{"compound": "OsAsP", "space_group": "P21/c, No. 14", "method": "DFT-r2SCAN", "volume [Å³ per atom]": 15.9}
{"compound": "Cs2W3O8F4", "space_group": "C2", "method": "DFT-r2SCAN", "volume [Å³ per atom]": 18.0}
{"compound": "La2Cu2O5", "space_group": "Pbam, No. 55", "method": "r2SCAN+U", "volume [Å³ per atom]": 12.5, "experiment": "volume 12.53 Å³/atom (diffraction)"}
{"compound": "Ca2Zr3O8", "space_group": "P-1, No. 2", "method": "DFT-r2SCAN", "volume [Å³ per atom]": 13.9}